crystal; symmetry; system; method; calculated bandgap [eV]; lab value
IrTi2; I4/mcm, No. 140; with the lattice vectors of Zr2Ir; PBEsol; 0.00; -
L12 InNi3; -; +3% shear, axes [001] and [110]; LDA; 0.00; unstrained InNi3 (P63/mmc): band gap 0 eV (a metal, no gap)